monoclinic Na2CaPbO4 (P2/m, #10) by DFT (PBEsol) → volume per atom 13.4 Å³ per atom
monoclinic Ba3Ge4 (C2/m, #12) by DFT (r2SCAN) → volume per atom 30.8 Å³ per atom [experimental value: Ba3Ge4 (Cmmm): volume 31.12 Å³/atom (diffraction)]
tetragonal Ta2Be (I4/mcm, #140) by DFT (r2SCAN) → volume per atom 14.8 Å³ per atom
monoclinic Cs2PO3 (C2/m, #12) by DFT (r2SCAN) → volume per atom 23.4 Å³ per atom
tetragonal CaMgGe (P4/nmm, #129) by r2SCAN+rVV10 → volume per atom 23.4 Å³ per atom
cubic Y2RhIr (Fm-3m, #225) by DFT (PBEsol) → volume per atom 19.4 Å³ per atom
tetragonal Ba3CaTi4O12 (P4mm, #99) by DFT (r2SCAN) → volume per atom 12.7 Å³ per atom
CsTa3Te3 (P21/m) by r2SCAN+rVV10 → volume per atom 30.7 Å³ per atom
Zn(HCO2)2 (P21/c) by DFT (r2SCAN) → volume per atom 10.0 Å³ per atom
hexagonal TaCo2P3 (P-6m2, #187) by DFT (r2SCAN) → volume per atom 13.1 Å³ per atom
rhombohedral Li2CoRhO4 (R-3m, #166) by DFT (PBEsol) → volume per atom 8.6 Å³ per atom
monoclinic In2Ge2O7 by DFT (r2SCAN) → volume per atom 13.0 Å³ per atom [experimental value: volume 12.73 Å³/atom (300 K, diffraction)]
tetragonal SrSiP2 (I4/mcm, #140) by HSE06+D3 → volume per atom 20.0 Å³ per atom
Na3LuF6 (Ia-3) by DFT (r2SCAN) → volume per atom 14.6 Å³ per atom
monoclinic RbSc5Te8 (C2/m, #12) by r2SCAN+rVV10 → volume per atom 31.4 Å³ per atom
tetragonal Na5Li4Ta3S12 (I-42m, #121) by DFT (r2SCAN) → volume per atom 24.9 Å³ per atom
orthorhombic Tc2BH (Cmcm, #63) by DFT (r2SCAN) → volume per atom 9.0 Å³ per atom
monoclinic Ba6AuInN2 (Cm, #8) by DFT (PBEsol) → volume per atom 32.9 Å³ per atom
tetragonal Ti2TcRu (P4/mmm, #123) by DFT (r2SCAN) → volume per atom 14.6 Å³ per atom
tetragonal Cs4Pb4Cl3F9 (P4mm, #99) by DFT (r2SCAN) → volume per atom 26.6 Å³ per atom
triclinic Na2InRhF8 (P-1, #2) by r2SCAN+rVV10 → volume per atom 13.3 Å³ per atom
LiHg2In (Fm-3m) by DFT (LDA) → volume per atom 20.1 Å³ per atom
orthorhombic DyTl2In2 (Cmmm, #65) by DFT (r2SCAN) → volume per atom 26.1 Å³ per atom
hexagonal CsMgSb (P-6m2, #187) by r2SCAN+rVV10 → volume per atom 40.3 Å³ per atom